Calculated properties

| Compound | Space group | Case | Theory | Result | measured |
|---|---|---|---|---|---|
| cubic RbGeI<sub>3</sub> | Pm-3m | - | HSEsol | formation energy -0.83 eV per atom | - |
| monoclinic calcium zinc hafnium nitride Ca<sub>2</sub>Zn<sub>2</sub>HfN<sub>4</sub> | C2/m | - | HSE06 hybrid DFT | computed band gap 2.44 eV | - |
| Cs2PdS2 | Immm | - | optB86b-vdW | volume 28.4 Å³ per atom | - |
| rhombohedral intermetallic Ca<sub>4</sub>Y<sub>2</sub>Mg<sub>3</sub>Al<sub>9</sub> | R-3m | - | r2SCAN meta-GGA | formation energy -0.33 eV per atom | - |
| monoclinic iron oxide Fe<sub>2</sub>O<sub>3</sub> | C2/m | - | r²SCANh | computed least direct gap 2.69 eV; density 4.86 g/cm³ | Fe2O3 (corundum, R-3c): smallest direct gap 2.58 eV (photoelectrochemical spectral response); Fe2O3 (haematite (α), R-3c): density 5.3 g/cm³ |
| monoclinic NH<sub>4</sub>P | P2<sub>1</sub>/c | - | r²SCAN+D4 | formation energy -0.16 eV per atom | - |
| tetragonal molybdenum boride Mo<sub>2</sub>B | I4/m | without spin polarization | DFT (PBE) | volume 12.3 Å³ per atom | Mo2B (I4/mcm): volume 12.15 Å³/atom (diffraction) |
| Ba2Ti2O5 | P4/mmm | - | r2SCAN meta-GGA | largest atomic moment 0.32 μB; magnetisation 0.00 T; size of the spin polarisation at Fermi level 0.0 %; lead of parallel spins over the best other order -12 meV per magnetic atom | - |
| trigonal thorium tin iodide ThSnI<sub>6</sub> | P-31c | - | r²SCAN+rVV10 | density 5.15 g/cm³; energy above competing phases 1 meV/atom; cohesive energy 3.39 eV/atom | - |
| orthorhombic Si<sub>2</sub>O<sub>3</sub>F<sub>2</sub> | Fdd2 | - | DFT (PBE) | formation energy -2.92 eV per atom | - |
| CePt5Pb | R-3 | - | r2SCAN meta-GGA | density 16.48 g/cm³; energy above competing phases 53 meV/atom; cohesive energy 5.69 eV/atom; states at Fermi level 0.81 per eV per atom | - |
| monoclinic Cu<sub>2</sub>O<sub>2</sub>(SO<sub>4</sub>) | C2/c | - | r2SCAN meta-GGA | magnetic moment 0.22 μB per atom | - |
| trigonal MgNiO(OH)F | P3m1 | - | r²SCAN+U | formation energy -2.16 eV per atom | - |
| monoclinic Co<sub>2</sub>(PO<sub>4</sub>)F | C2/m | - | r²SCAN+U+rVV10 | formation energy -2.04 eV per atom | - |
| Co2OCl2 | I-4m2 | - | r²SCAN+rVV10 | formation energy -1.04 eV per atom | - |
| tetragonal intermetallic Zr<sub>4</sub>Rh | I4/m | - | r2SCAN meta-GGA | density 7.49 g/cm³; energy above competing phases 19 meV/atom; cohesive energy 5.98 eV/atom; states at Fermi level 1.03 per eV per atom | - |
| BaInGeH | P3m1 | - | r2SCAN meta-GGA | bulk modulus 43 GPa | - |
| alpha-MoO<sub>3</sub> | Pnma | - | r²SCAN+D4 | formation energy -2.07 eV per atom | formation enthalpy -745.2 kJ/mol (molybdite, 298 K) |
| tetragonal KB<sub>5</sub>C | P4/mmm | - | r2SCAN meta-GGA | volume 10.0 Å³ per atom | - |
| Li3BiO3 | R-3 | - | HSEsol | computed least direct gap 4.03 eV; computed band gap with spin-orbit coupling 3.71 eV; density 5.05 g/cm³; energy above competing phases 132 meV/atom | - |
| monoclinic LaCl<sub>2</sub>F | C2/c | without spin polarization | r2SCAN meta-GGA | formation energy -3.35 eV per atom | - |
| monoclinic SCl<sub>2</sub> | P2<sub>1</sub> | - | r²SCAN+rVV10 | computed band gap 1.90 eV | - |
| hexagonal scandium platinum silicide Sc<sub>4</sub>Pt<sub>3</sub>Si<sub>2</sub> | P-62m | - | r2SCAN meta-GGA | formation energy -1.13 eV per atom | - |
| trigonal AgSbP<sub>2</sub>Se<sub>6</sub> | P-31c | - | r2SCAN meta-GGA | formation energy -0.20 eV per atom | - |